First-principles data

We ran r2SCAN meta-GGA on tetragonal hafnium palladium antimonide (Hf₂PdSb₃) (P4̄m2, #115) and found that its lattice parameter a is 3.939 angstrom, its c is 8.557 angstrom, its mass per unit volume is 10.37 g/cc and its mean nearest-neighbour (NN) spacing is 2.900 angstrom.

When tetragonal I₄SeTl₂ (I4/mmm, #139) is calculated with GGA-PBEsol, the hole eff. mass (directional harmonic avg.) is 0.587 m₀.

When trigonal calcium vanadium zinc fluoride (CaVZnF₆) (P312, #149) is calculated with HSE06 hybrid DFT, the heat of formation is -3.26 eV atom⁻¹.

We ran GGA-PBEsol on orthorhombic ordered Sn₀.₂₅Si₀.₇₅ (Fmm2, #42) and found that its K0 is 69 GPa.

When tetragonal potassium cadmium indium selenide (KCd₂InSe₄) (I4̄2m, #121) is calculated with GGA-PBEsol (remark: doubtful: it relaxed to a cell whose proportions differ from the given one's by over 8%), the hole eff. mass (directional harmonic avg.) is 0.357 m₀, the polycrystalline shear modulus in the Voigt-Reuss-Hill approximation is 6.16 GPa, the VRH-averaged elastic modulus E is 17.33 GPa, the Poisson's ratio (Voigt–Reuss–Hill average) is 0.406 and the vL (polycrystal) is 2.886 km s⁻¹.

When rhombohedral BaPdLiIn intermetallic (R3m, #160) is calculated with r2SCAN+SOC, the atomic volume is 27.6 Å³/atom.

When tetragonal Ta₃Nb₄ intermetallic (I4/mmm, #139) (-0.75% biaxial strain in the (110) plane) is calculated with GGA-PBEsol, the density of states within about 0.2 eV of the Fermi energy is 1.463 states/eV per atom, the ΔE vs. the undeformed cell is 1.219 meV per atom and the average in-plane stress (tensile positive) is -1.623 GPa.

When tetragonal ordered TaW₀.₅Mo₀.₅ (P4mm, #99) is calculated with r2SCAN meta-GGA, the density of states within about 0.2 eV of the Fermi energy is 0.589 states/eV per atom, the ⟨vF⟩ is 7.210 10⁵ m/s, the Drude plasma energy ħω_p averaged over directions is 7.344 eV, the ωp (basal plane) is 7.537 eV, the intraband plasma frequency ωp (E ∥ c) is 6.942 eV and the mean ρ0 × λ over crystal directions is 7.452 10⁻¹⁶ Ω m².

When Au (Fm-3m) is calculated with r2SCAN meta-GGA, the electron-phonon resistivity at 300 K is 2.9 μΩ-cm. In experiments on it, the resistivity is 2.2 μΩ cm (fcc, 300 K).

We ran GGA-PBEsol on tetragonal sodium lanthanum tin oxide (NaLaSnO₄) (P4/nmm, #129) and found that its heat of formation is -2.29 eV atom⁻¹.

We ran r2SCAN+SOC on monoclinic ordered Zn₀.₂₅Cd₀.₅Hg₀.₂₅S₀.₇₅Se₀.₂₅ (Pm, #6) and found that its atomic volume is 24.7 Å³/atom.

We ran GGA-PBEsol on monoclinic Ag₂MgS₂Se₂Si (Pc, #7) (remark: doubtful) and found that its static relative permittivity is 9.0.

When monoclinic Sr₄Pt intermetallic (P2/m, #10) (on the lattice of Ba4Pt) is calculated with HISS, the density of states within about 0.2 eV of the Fermi energy is 0.675 states/eV per atom.

When monoclinic Cl₂FY (C2/c, #15) is calculated with r2SCAN meta-GGA, the mean separation ⟨d⟩ between yttrium and its 2 closest neighbors is 2.162 angstrom.

We ran DFT-LDA on tetragonal silver cadmium vanadium telluride (Ag₂CdVTe₄) (I4̄2m, #121) (-1.5% uniaxial strain along [001]) and found that its net magnetic moment μ is 0.13 μB per atom.

When tetragonal AgCuN₂Ti₄Zr₂ (I4/mmm, #139) is calculated with r2SCAN meta-GGA, the heat of formation is -0.85 eV atom⁻¹.

When FeGa (P6/mmm) is calculated with r2SCAN+rVV10, the heat of formation is -0.10 eV atom⁻¹.

When tetragonal MnFe₂Pd₃ intermetallic (P4/mmm, #123) (on the lattice of MnFe2Co3) is calculated with HSE06 hybrid DFT, the net magnetic moment μ is 1.95 μB per atom.

We ran mBEEF on tetragonal HfSiO₄ (hafnium orthosilicate) (I4₁/amd, #141) and found that its atomic volume is 10.6 Å³/atom. As measured, it has a volume of 10.73 Å³/atom (diffraction).

We ran HSE06 hybrid DFT on Pt3Ga (Pm-3m) (on the lattice of Pt3Sn) (remark: without LO-TO splitting) and found that its maximum zone-center phonon frequency (no LO-TO splitting) is 158 cm^-1.

We ran PET-OMAD-S (machine-learned potential) on tetragonal Ir₃PtCu₄ intermetallic (P4/mmm, #123) (remark: without LO-TO splitting) and found that its maximum zone-center phonon frequency (no LO-TO splitting) is 243 cm^-1.

When orthorhombic TaVNi₆ intermetallic (Cmmm, #65) (+3% uniaxial strain along [100]) is calculated with PET-OMAD-S (machine-learned potential), the ΔE vs. the undeformed cell is 8.501 meV per atom and the uniaxial tensile stress (negative in compression) is 7.705 GPa.

When monoclinic Zr₂CrMnFe₂ intermetallic (C2/m, #12) is calculated with r2SCAN meta-GGA (remark: doubtful), the density of states within about 0.4 eV of the Fermi energy is 0.866 states/eV per atom, the spin polarization ratio near the Fermi energy is 6.95 %, the highest Γ-point phonon frequency of the simulation cell is 324.0 cm^-1, the maximum spin magnetic moment on a single atom is 3.050 μB and the mixing enthalpy with respect to R3̄m Zr₂CrMn₃ and R3̄m Zr₂CrFe₃ is -4.342 meV per atom.

When rhombohedral bismuth gallium fluoride (BiGaF₆) (R3̄, #148) (+0.5% biaxial strain in the (11-20) plane) is calculated with PBE0+SOC, the lowest optical phonon frequency at Γ (imaginary shown as negative) is 72.14 cm^-1.

We ran PET-MAD-S 1.6 (machine-learned potential) on Tl2CdGeS4 (I-42m) and found that its lowest optical phonon frequency at Γ (imaginary shown as negative) is 15.71 cm^-1.

We ran TASK on PtTeSe4 (C2/m) and found that its me* is 0.35 m₀.

We ran r2SCAN meta-GGA on tetragonal scandium copper nickel boride (ScCu₂NiB) (P4/mmm, #123) (on the lattice of ScIr2NiB) and found that its net magnetic moment μ is 0.00 μB per atom.

When rhombohedral cesium lutetium oxide (CsLuO₂) (R3̄m, #166) is calculated with r2SCAN meta-GGA, the hole eff. mass (directional harmonic avg.) is 1.218 m₀.

We ran GGA-PBEsol on In3Al2P4As (R3m) and found that its atomic volume is 23.8 Å³/atom.

We ran OFR2 on Mg2Cd3S3Se2 (R3m) (+3% biaxial strain in the (0001) plane, other dimensions held) and found that its ΔE vs. the undeformed cell is 15.43 meV per atom and its average in-plane stress (tensile positive) is 3.455 GPa.

When tetragonal Co₃Cu intermetallic (I4/mmm, #139) is calculated with HSE06 hybrid DFT, the atomic volume is 11.9 Å³/atom.

We ran optB88-vdW on orthorhombic vanadium(V) oxide (Pmmn, #59) (-3% biaxial strain in the (100) plane) and found that its theoretical band-gap energy is 1.68 eV. As measured, unstrained V2O5 (Pmmn) has a band gap of 2.23 eV.